Simulation summary

HfMoN (space group P3m1) | DFT-PBEsol (remark: without LO-TO splitting) | highest phonon wavenumber at q = 0 (without LO–TO splitting): 572 cm-1
hcp hafnium | DFT-PBEsol (remark: without LO-TO splitting) | highest phonon wavenumber at q = 0 (without LO–TO splitting): 105 cm-1
SrMg2Bi2 (space group P-3m1) | DFT-PBEsol (remark: without LO-TO splitting) | highest phonon wavenumber at q = 0 (without LO–TO splitting): 227 cm-1
ordered ZnS$_{0.5}$Se$_{0.5}$ (space group P3m1) | Stillinger-Weber (force field) (remark: without LO-TO splitting) | highest phonon wavenumber at q = 0 (without LO–TO splitting): 445 cm-1
vacancy-ordered double perovskite rubidium hexachlorostannate | DFT-PBEsol (remark: without LO-TO splitting) | highest phonon wavenumber at q = 0 (without LO–TO splitting): 299 cm-1; vs observed: highest zone-centre phonon = 318 cm⁻¹ (at room temperature, by Raman spectroscopy, on small crystals)
AlCNbO (space group P3m1) | DFT-PBEsol (remark: without LO-TO splitting) | highest phonon wavenumber at q = 0 (without LO–TO splitting): 759 cm-1
α-quartz silicon dioxide (space group P3$_{1}$21), -1.5% equibiaxial strain in (0001) | DFT-PBEsol (remark: without LO-TO splitting) | highest phonon wavenumber at q = 0 (without LO–TO splitting): 1136 cm-1; vs observed: unstrained SiO2 (P3221): highest zone-centre phonon = 1157 cm⁻¹ (1.5 K, infrared reflectivity fit)
Na2Te (space group Fm-3m) | PBEsol+D3(BJ) (remark: without LO-TO splitting) | highest phonon wavenumber at q = 0 (without LO–TO splitting): 167 cm-1
B2 RuSc | PET-MAD-S 1.6 (machine-learned potential) (remark: without LO-TO splitting) | highest phonon wavenumber at q = 0 (without LO–TO splitting): 207 cm-1
CMoV (space group R3m) | SevenNet-l3i5 (machine-learned potential) (remark: without LO-TO splitting) | highest phonon wavenumber at q = 0 (without LO–TO splitting): 612 cm-1
B2 AgMg | optB86b-vdW (remark: without LO-TO splitting) | highest phonon wavenumber at q = 0 (without LO–TO splitting): 205 cm-1
chalcopyrite CuGaTe2 (space group I-42d) | DFT-PBEsol (remark: without LO-TO splitting) | highest phonon wavenumber at q = 0 (without LO–TO splitting): 205 cm-1
Lu (space group P63/mmc), +2% biaxial strain in the (0001) plane | DFT-PBE (remark: without LO-TO splitting) | highest phonon wavenumber at q = 0 (without LO–TO splitting): 128 cm-1
AsB$_{2}$InP$_{2}$ (space group P3m1) | PET-OMat-S (machine-learned potential) (remark: without LO-TO splitting) | highest phonon wavenumber at q = 0 (without LO–TO splitting): 709 cm-1
zinc-blende CdTe (space group F-43m), +3% biaxial strain in the (001) plane | DFT-PBEsol (remark: without LO-TO splitting) | highest phonon wavenumber at q = 0 (without LO–TO splitting): 138 cm-1; vs observed: unstrained CdTe (F-43m): highest zone-centre phonon = 141 cm⁻¹ (Raman scattering)
CsCl-type RuTi | DFT-PBEsol (remark: without LO-TO splitting) | highest phonon wavenumber at q = 0 (without LO–TO splitting): 230 cm-1